Simulation summary

crystal & symmetry & case & lab value & method & result \\
\hline
defect chalcopyrite HgGa₂Se₄ & - & - & smallest direct gap 1.95 eV (thiogallate, 300 K, optical) & HSE & calculated least direct gap 1.90 eV \\
LaCoH₆ & No. 166 & - & - & r²SCAN & density 5.03 g/cm³; energy above competing phases -55 meV/atom; cohesive energy 3.30 eV/atom \\
CuFeF₆ & No. 155 & - & - & GGA-PBE & volume 13.3 Å³/atom \\
tetragonal CaTiO₃ & - & - & volume 11.76 Å³/atom (298 K, diffraction) & r²SCAN & volume 11.2 Å³/atom \\
Ba₂Mn₂Sb₂O & No. 194 & - & - & r2SCAN+rVV10 & calculated least direct gap 1.34 eV \\
ScBC₂ & No. 38 & - & - & r²SCAN & net moment 0.00 μB/atom \\
RbTaReO₆ & No. 8 & - & - & r2SCAN+rVV10 & spin polarisation of a current along its best direction 0.0 %; largest altermagnetic splitting 0.00 eV; mean altermagnetic splitting 0.000 eV \\
Fe₃ScO₆ & No. 2 & - & - & r2SCAN+U & density 4.42 g/cm³; energy above competing phases 57 meV/atom \\
ZrNb₃Ru₄ & No. 229 & - & - & GGA-PBE & net moment 0.00 μB/atom \\
D022 VPd₃ & No. 139 & double counting: fixed, kelvin: 600 & - & PBEsol+DMFT at 600 K with a fixed double counting, paramagnetic & paramagnet's gap by DMFT 0.0 eV; mass enhancement by DMFT 1.7; electronic heat capacity coefficient γ by DMFT, per formula unit 14.3 mJ/(mol K²); paramagnet's largest lasting local moment along one axis by DMFT 0.9 μB; largest instantaneous local moment along one axis by DMFT 2.15 μB \\
NaSnN & No. 186 & - & - & HSE & calculated band gap 1.79 eV \\
KMnVF₆ & No. 74 & - & - & r2SCAN+U & largest altermagnetic splitting 0.39 eV; mean altermagnetic splitting 0.053 eV; lead of the best altermagnetic order over the best other 0.0 meV per magnetic atom \\
FeO(OH) & P31m & - & FeO(OH) (phase not stated): density 4.26 g/cm³ & r2SCAN+U & density 4.41 g/cm³; energy above competing phases 20 meV/atom \\
ThSbSe & No. 129 & - & - & HSEsol & net moment 0.00 μB/atom \\
LaMoN3H2 & P4mm & - & - & r²SCAN & density 6.27 g/cm³; cohesive energy 4.69 eV/atom; states at Fermi level 0.34 per eV per atom \\
CsInBr₃ & No. 225 & - & - & HSEsol & calculated least direct gap 1.92 eV; density 4.40 g/cm³; energy above competing phases 31 meV/atom \\
Cs₃ZnBr₅ & No. 140 & - & - & DD-r2SCANH with spin-orbit coupling & excess of the least direct gap over the band gap by DD-r2SCANH 0.00 eV \\
CsIO₄ & No. 88 & - & - & HSE & calculated band gap 4.71 eV \\
Th(SeO₃)₂ & No. 15 & - & - & r2SCAN+rVV10 & volume 15.9 Å³/atom \\
KSbSe2S & P21 & - & - & r2SCAN+rVV10 & net moment 0.00 μB/atom \\
Li₂BrCl₃ & No. 166 & - & - & r²SCAN & volume 21.4 Å³/atom \\
1H-CaAlSi & P-6m2 & - & - & r²SCAN & volume 22.2 Å³/atom \\
MgPdCd & No. 164 & - & - & r²SCAN & density 7.73 g/cm³; cohesive energy 2.76 eV/atom; states at Fermi level 0.30 per eV per atom \\
SO₃ & No. 144 & - & - & HSE & calculated band gap 7.26 eV \\
Lu₂NbO₅(OH) & No. 7 & - & - & r²SCAN & volume 11.2 Å³/atom \\
Fe₈ZnC & No. 12 & - & - & r²SCAN & density 7.68 g/cm³; energy above competing phases 85 meV/atom; cohesive energy 4.56 eV/atom; states at Fermi level 0.48 per eV per atom \\
Lu₂OSe₂ & No. 11 & - & - & r2SCAN+rVV10 & density 8.22 g/cm³; cohesive energy 6.21 eV/atom \\
RbAlF₄ & No. 140 & - & - & r2SCAN+rVV10 & energy of formation -3.69 eV/atom \\
Cu2MnTe2 & P-4m2 & - & - & r2SCAN+rVV10 & volume 23.0 Å³/atom \\
CuNi(CN)₄ & No. 65 & - & - & r²SCAN & density 2.20 g/cm³; energy above competing phases 399 meV/atom; cohesive energy 5.43 eV/atom \\
LiVMoCl6 & R3 & - & - & r2SCAN+U & largest atomic moment 2.51 μB; magnetisation 0.36 T; lead of parallel spins over the best other order 2 meV per magnetic atom \\
cubic perovskite RbPdF₃ & - & - & - & r2SCAN linear response, Monte Carlo & Néel temperature by linear response 790 K \\